Computed values

PBEsol predicts that BaPbZr2O6 (P4/mmm) (-0.8% uniaxial strain along [001]) has a volume of 14.4 Å3/atom.
MACE-MPA-0 (machine-learned potential) gives O5 V1 W1 (Pmn21, #31) ((001) in-plane biaxial strain of +2.4%) a volume of 14.0 Å3/atom.
PBE gives SrCaTi2O6 (I-42m) (-3% biaxial strain in the (001) plane) a volume of 11.4 Å3/atom.
PBEsol gives LaBiAl2O6 (I-42m) (-0.5% uniaxial strain along [001]) a volume of 10.7 Å3/atom.
PBE predicts that Ga2Al2AsP3 (Fmm2) has a volume of 21.5 Å3/atom.
PBE+U predicts that B4 Fe3 Nd1 O12 (C2, #5) has a volume of 10.4 Å3/atom. When B4 Fe3 Nd1 O12 (R32) is measured, the volume is 10.07 Å³/atom (diffraction).
SevenNet-0 (machine-learned potential) gives Fe1 Mn1 Ni9 Pt1 (Amm2, #38) a volume of 11.4 Å3/atom.
LDA predicts that fcc Ir (Fm-3m) has a volume of 13.9 Å3/atom. In the lab, it shows a volume of 14.15 Å³/atom (diffraction).
r2SCAN predicts that příbramite (CuSbSe2) (Pnma) (-1.5% biaxial strain in the (001) plane) has a volume of 23.6 Å3/atom.
r²SCAN+D3(BJ) gives Na (Im-3m) (at 2 GPa) a volume of 30.1 Å3/atom. When Na (Im-3m) at ambient pressure is measured, the volume is 37.98 Å³/atom (78 K, diffraction).
r2SCAN predicts that Ag1 Cu2 Ni1 (I-4m2, #119) (uniaxially strained by +2.4% along [110]) has a volume of 12.7 Å3/atom.
PBEsol gives Cd3 S1 Se2 (Cm, #8) (uniaxially strained by -1% along [001]) a volume of 27.0 Å3/atom.
PBE gives alpha-Si3N4 (P31c) (at 3 GPa) a volume of 10.6 Å3/atom. Experiment gives Si3N4 (P31c) at ambient pressure a volume of 10.49 Å³/atom (diffraction).
PET-OMat-S (machine-learned potential) gives Al5 In1 N6 (C2/m, #12) a volume of 9.3 Å3/atom.
PET-OMat-S (machine-learned potential) gives Nb1 O4 V1 (Cmmm, #65) ((001) in-plane biaxial strain of +1.5%) a volume of 11.8 Å3/atom.
PET-OMat-S (machine-learned potential) predicts that α-NaFeO2 (remark: not the ground state) has a volume of 11.0 Å3/atom. Experimentally, NaFeO2 (Pna21) has a volume of 13.60 Å³/atom (diffraction).
LDA predicts that Lu1 O4 Ta1 (P-4m2, #115) has a volume of 10.6 Å3/atom. As measured, Lu1 O4 Ta1 (P2/c) has a volume of 11.92 Å³/atom (diffraction).
MACE-MPA-0 (machine-learned potential) predicts that Ge1 O8 Si1 Zr2 (P3m1, #156) has a volume of 24.6 Å3/atom.
PET-OMat-S (machine-learned potential) gives rock-salt LaP (Fm-3m) (-2.4% biaxial strain in the (001) plane) a volume of 26.6 Å3/atom. In experiments on unstrained LaP (Fm-3m), the volume is 27.34 Å³/atom (diffraction).
PBE predicts that ordered W0.5Mo0.5N (Pmm2, #25) (uniaxially strained by -1.5% along [100]) has a volume of 10.2 Å3/atom.
PBE predicts that InAlSb2 (Pmm2) has a volume of 26.0 Å3/atom.
PET-OMat-S (machine-learned potential) gives Co1 Se1 (P63/mmc, #194) (pressurized to 3 GPa) a volume of 14.3 Å3/atom. Experiment gives Co1 Se1 (P63/mmc) at ambient pressure a volume of 15.12 Å³/atom (diffraction).
PBEsol predicts that C15 TaV2 (Fd-3m, #227) ((001) in-plane biaxial strain of -3%) has a volume of 14.2 Å3/atom. Experimentally, unstrained TaV2 (Fd-3m) has a volume of 15.29 Å³/atom (diffraction).
LDA predicts that ordered W0.2Mo0.8 (I4/m, #87) ((100) in-plane biaxial strain of +0.5%) has a volume of 15.2 Å3/atom.
EAM (force field) predicts that Mo2 W1 (P-3m1, #164) has a volume of 15.8 Å3/atom.
PBE+D3(BJ) predicts that As2 Br2 Sc1 V1 (Pm, #6) (uniaxially strained by +1.5% along [010]) has a volume of 23.0 Å3/atom.
optB88-vdW predicts that N6 V1 Zr5 (C2/m, #12) has a volume of 11.8 Å3/atom.
PBE predicts that Ge1 Mo2 Si7 Ta2 (Imm2, #44) has a volume of 14.4 Å3/atom.
PW91 gives La1 Li1 O7 Sb2 (I-4m2, #119) a volume of 14.5 Å3/atom.
PET-OMat-S (machine-learned potential) gives C5 Ge1 Sn6 (P3m1, #156) (pressurized to 4 GPa) a volume of 17.5 Å3/atom.
PBE predicts that Al1 Ga1 In2 Sb4 (R3m, #160) (uniaxially strained by -1.5% along [11-20]) has a volume of 33.0 Å3/atom.
PBE+D3(BJ) gives O4 Sn3 Zn1 (Amm2, #38) a volume of 17.4 Å3/atom.